| Crystal | Space group | Case | Functional | Remark | Result | measured |
|---|---|---|---|---|---|---|
| CS2 | Pbcn | - | PET-OMAD-S+D3(BJ) (machine-learned potential) | - | volume per atom 23.1 Å³/atom | - |
| Nb2Co2GaBi | I-42d, tetragonal | - | PBEsol | - | calculated E_gap 0.92 eV | - |
| wolframite-type FeNbO4 | - | biaxial ε∥ = -1%, (001) plane | PBEsol | - | volume per atom 10.7 Å³/atom | unstrained FeNbO4 (P2/c): volume = 10.82 Å³/atom (diffraction) |
| Sc5PdIn4 | P4/mmm | - | PBEsol+DMFT | - | calculated E_gap 0.00 eV | - |
| MgBeZn2Se4 | Fmm2, orthorhombic | - | r2SCAN | - | volume per atom 22.0 Å³/atom | - |
| InAl6P7 | R3m, rhombohedral | ε = +2% along [11-20], all other strain components zero | HSE06 | - | calculated lowest direct band-gap energy E_dir 2.717 eV; E_strain 4.091 meV atom⁻¹; stress along the uniaxial loading direction (positive for tension) 3.084 GPa | - |
| MgCd2F6 | P-31m, trigonal | - | CHGNet 0.3.0 (machine-learned potential) | - | Hill shear modulus 21.45 GPa; aggregate Young's modulus Y (VRH) 59.06 GPa; elastic stiffness constant C11 117.3 GPa; elastic stiffness constant C12 77.20 GPa; elastic stiffness constant C13 66.53 GPa; elastic stiffness constant C33 84.19 GPa | - |
| GeC | P63/mmc, hexagonal | - | vdW-DF2 | - | lowest zone-center optical phonon frequency (negative if imaginary) 35.87 cm^-1 | - |
| Co3Ni4 | I4/mmm, tetragonal | +0.8% [001] uniaxial strain | r2SCAN | - | calculated E_gap 0.00 eV | - |
| TiPt2Se5Te | P3m1, trigonal | - | HSE06 | - | density of states N(E) averaged over approximately EF ± 0.2 eV 0.103 states/eV per atom | - |
| Bi2S2Se | R3m, rhombohedral | - | r2SCAN+D3(BJ) | - | compression modulus 35 GPa | - |
| V3NbAl2N2 | P3m1 | -3% biaxial strain in the (11-20) plane | PBEsol | - | calculated E_gap 0.00 eV | - |
| antiperovskite FeCo3N | - | - | PBEsol | - | aggregate compressional wave velocity VP 7.108 km/s; polycrystalline transverse sound velocity 3.844 km/s; elastic-constant Debye temperature TD 592.7 K | - |
| Sc2PdZn | Fm-3m, cubic | - | PET-MAD-S 1.6 (machine-learned potential) | - | Hill shear modulus 38.98 GPa; aggregate Young's modulus Y (VRH) 102.1 GPa; elastic stiffness constant C11 126.8 GPa; elastic stiffness constant C12 70.75 GPa; elastic stiffness constant C44 48.61 GPa; Hill-averaged Poisson ratio 0.310 | - |
| ordered Al0.5Ga0.5 | Cmcm, orthorhombic | - | PBEsol | - | volume per atom 18.0 Å³/atom | - |
| CrRhPd6 | P4/mmm, tetragonal | - | optB86b-vdW | not the ground state; doubtful | magnetic moment 0.19 μB/atom | - |